First-principles data

[r2SCAN] alpha-quartz SiO₂(0001) slab (P3₂21, No. 154), 10.9 Å thick film: electron affinity (EA) = 4.24 eV; vs experiment: SiO2 (phase not stated): electron affinity 0.9 eV
[RPBE] ordered NiGe₀.₅Si₀.₅(010) slab (Pmc2₁, No. 26), 17.2 Å thick film (remark: doubtful: it includes the strain energy of another functional's geometry): specific surface energy = 1.84 J/m2
[HSE06] RbBr, (001) film, about 10 Å thick, with Ag for the outermost Rb: calculated minimum direct energy gap = 2.843 eV
[PET-OMat-S (machine-learned potential)] Na₄HgP₂ (R3̄m, No. 166), C at the P position, 1-in-8 replacement: energy of substitution = 4.45 eV
[PBE] Mg₅ZnO₆ (C2/m, No. 12), N at the O position (next to 6 Mg), 1-in-12 replacement (remark: doubtful): M_tot per cell = 0.999 μB, largest local spin magnetic moment μ_spin = 0.472 μB
[PBEsol] ordered Hf₀.₅Ti₀.₅O₂ (Pmmm, No. 47): ΔEf = -3.31 eV per atom; vs experiment: HfTiO4 (orthorhombic alpha-PbO2 type, disordered, Pbcn): formation enthalpy -2034 kJ/mol (powder, 298 K, oxide-melt solution calorimetry with tabulated oxide enthalpies)
[revPBE] ScVSi₂S₂ (P4mm, No. 99), neutral vanadium vacancy, 24 atoms per supercell: near-Fermi-level density of states (DOS, window half-width ≈ 0.4 eV) = 0.355 states/eV per atom
[SCAN] AgInS₂(010) slab (Pna2₁, No. 33), 4.1 Å thick film: ionization potential (IP) = 6.19 eV
[r2SCAN] RbZn₄As₃ (P4/mmm, No. 123), neutral Zn antisite on the As site (4-fold site), 32-atom supercell, elemental reference states: ΔEf = 2.46 eV
[SCAN] Pb2SSe (P3m1), (11-20) surface, 7.6 Å film: electron affinity (EA) = 3.07 eV
[HSEsol] InGaBP3 (P3m1), (11-20) surface, 3.7 Å film: calculated E_gap = 2.34 eV
[PBEsol+D3(BJ)+U] CdZn₂Te₃ (P3m1, No. 156), neutral Cd vacancy, 24 atoms per supercell (remark: doubtful: the moment doesn't fit the electron count, so bands are partly filled on this k-mesh): M_tot per cell = 0.631 μB, largest local spin magnetic moment μ_spin = 0.069 μB
[PBE] ZnS, (101̄0)-oriented slab, with a thickness of about 13 Å: electron affinity (EA) = 3.82 eV
[AM05] Ba₃NBi(101̄0) slab (P6₃/mmc, No. 194), 20.2 Å thick film (remark: doubtful: it includes the strain energy of another functional's geometry): specific surface energy = 0.46 J/m2
[PBE] ordered Hf₀.₅Zr₀.₅O₂(100) slab (I4̄m2, No. 119), 4.0 Å thick film: calculated E_gap = 4.19 eV
[PBEsol] Ta₂N (I4₁/amd, No. 141): near-Fermi-level density of states (DOS, window half-width ≈ 0.2 eV) = 0.394 states/eV per atom